Simulation summary

Task: estimate the PET-OMat-S (machine-learned potential) result for NbTaCN (#186) (-1.6% biaxial strain parallel to (0001)).
Answer: strain-induced change in total energy 9.109 meV per atom and half-trace of the in-plane stress tensor (compression negative) -8.081 GPa

Q: What does LDA give for MoSeTe (#187) (+2% biaxial strain parallel to (0001))?
A: The strain-induced change in total energy is 10.52 meV per atom and the half-trace of the in-plane stress tensor (compression negative) is 3.683 GPa.

Q: What does GW (G0W0 from PBE) give for GeSi7 (P-4m2)?
A: The calculated minimum vertical band gap is 1.128 eV.

Task: estimate the MACE-MPA-0 (machine-learned potential) result for rutile HfO2 (P42/mnm).
Answer: volume per atom 12.7 Å^3/atom
In the lab, HfO2 (P21/c) shows a volume of 11.53 Å³/atom (diffraction).

Q: What does PW91 give for Ga$_{2}$NAs (#6)?
A: The calculated bandgap is 0.00 eV.

Task: estimate the GGA-PBE result for Sn2Si5 (Imma) (on the lattice of Ge2Si5).
Answer: mean nearest-neighbor separation 2.343 Å and mean bond length between the Sn site and its 4 nearest neighbours 2.646 Å

Task: estimate the PBE0@PBE result for a sheet of PbZnTe2 (-0.5% biaxial strain in its plane) (remark: doubtful).
Answer: E$_{vac}$ − E$_{VBM}$ 6.17 eV

Task: estimate the GGA-PBEsol result for a 2D sheet of SnZrS$_{4}$ (remark: doubtful: the gap is so narrow that the bands may be inverted).
Answer: CBM effective mass 0.37 mₑ

Task: estimate the LDA result for Cd$_{5}$SeTe$_{4}$ (#82) (under uniaxial strain of +3% in the [110] direction).
Answer: CBM effective mass 0.04 mₑ

Task: estimate the HSE06@PBE result for Na$_{4}$BN$_{2}$Cl (#123).
Answer: calculated bandgap 2.04 eV

Q: What does r²SCAN give for BiNaTe$_{2}$ (#141)?
A: The volume per atom is 32.5 Å^3/atom.

Task: estimate the MACE-MPA-0+D3(BJ) (machine-learned potential) result for AlGaP$_{2}$ (#31).
Answer: volume per atom 20.2 Å^3/atom

Task: estimate the GGA-PBE result for NbTaP$_{2}$ (#44) (-1% biaxial strain parallel to (001)).
Answer: longest Ta bond length in the first coordination shell 2.532 Å and out-of-plane strain ε$_{⊥}$ for the (001) orientation 0.969 %

Task: estimate the PBE+D3(BJ) result for CdPbSSe (#187).
Answer: volume per atom 32.2 Å^3/atom

Task: estimate the PET-MAD-S 1.6 (machine-learned potential) result for NaInCl$_{4}$ (sodium tetrachloroindate) (#166) (P = 1.5 GPa).
Answer: volume per atom 23.1 Å^3/atom

Q: What does PET-MAD-S 1.6+D3(BJ) (machine-learned potential) give for In$_{5}$P$_{4}$As (#119) (+1.5% biaxial strain parallel to (001), zero out-of-plane strain)?
A: The strain-induced change in total energy is 4.981 meV per atom and the half-trace of the in-plane stress tensor (compression negative) is 1.991 GPa.

Task: estimate the GGA-PBEsol result for Ga$_{4}$PAs$_{3}$ (#25).
Answer: volume per atom 22.0 Å^3/atom

Task: estimate the HSEsol result for TlCsF$_{2}$ (#123) (cell parameters taken from CsKF$_{2}$).
Answer: calculated minimum vertical band gap 4.399 eV

Q: What does PET-OMat-S (machine-learned potential) give for Pb$_{2}$GeSi (#12)?
A: The K$_{0}$ is 28 GPa.

Q: What does revTPSS give for Pb2ZrTiO6 (P4/mmm) (remark: doubtful)?
A: The CBM effective mass is 0.72 mₑ.

Task: estimate the PBE+D3(BJ) result for Sr2CuO2I2 (I4/mmm).
Answer: calculated bandgap 0.00 eV

Q: What does r2SCANh give for GaScB$_{2}$N$_{4}$ (#111) (under uniaxial strain of -0.8% in the [110] direction)?
A: The calculated minimum vertical band gap is 3.686 eV.

Task: estimate the GGA-PBEsol result for ZrRuBi (P-62m) (at 4 GPa).
Answer: ΔV/V$_{0}$ -2.375 %

Q: What does r²SCAN give for Ta6NbC7 (R-3m) (at 12 GPa)?
A: The density of states N(E) averaged over approximately E$_{F}$ ± 0.4 eV is 0.294 states/eV per atom.

Q: What does HSE06@PBE give for Sn$_{2}$RbCsBr$_{6}$ (#123) (+1% biaxial strain parallel to (100))?
A: The calculated bandgap is 1.02 eV.

Task: estimate the r²SCAN result for LaBa$_{2}$SbO$_{6}$ (#148) ([1$\bar{1}$00]–[11$\bar{2}$0] shear strain: +1.5%).
Answer: mean nearest-neighbor separation 2.189 Å, minimum first-shell coordination distance d$_{min}$ of La 2.355 Å and longest La bond length in the first coordination shell 2.367 Å

Task: estimate the PBEsol+D3(BJ) result for NaSH (P4/nmm).
Answer: calculated bandgap 3.19 eV

Task: estimate the GGA-PBE result for Ti$_{2}$ZrPb$_{3}$O$_{9}$ (#35).
Answer: longest Pb bond length in the first coordination shell 2.905 Å

Task: estimate the GGA-PBEsol result for a sheet of In6TeS5 (-0.75% uniaxial strain along a shortest lattice vector).
Answer: strain-induced change in total energy 0.482 meV per atom and in-plane uniaxial stress (+ tensile, − compressive) -0.409 N/m

Task: estimate the PBE+D3(BJ) result for ScI3 (P-31m).
Answer: K$_{0}$ 13 GPa

Task: estimate the r²SCAN result for YScLi$_{2}$S$_{4}$ (#12).
Answer: density ρ 2.997 g cm⁻³, mean nearest-neighbor separation 2.611 Å, a-axis length 12.40 Å, unit cell dimension b 3.796 Å, unit-cell parameter c 6.598 Å and β angle of the conventional unit cell 99.99 degrees

Q: What does LDA give for bcc iron (#229)?
A: The density of states N(E) averaged over approximately E$_{F}$ ± 0.2 eV is 0.901 states/eV per atom, the mean Fermi speed is 4.228 10⁵ m/s, the spin polarization near the Fermi level is 45.55 %, the Voigt–Reuss–Hill shear modulus is 106.1 GPa, the Hill-averaged Young's modulus is 278.0 GPa and the elastic stiffness c11 is 346.9 GPa.
Experiment gives it a shear modulus of 80 GPa (average value for common material), a Young's modulus of 210 GPa (99% Fe) and a C11 of 241 GPa (α, 298 K).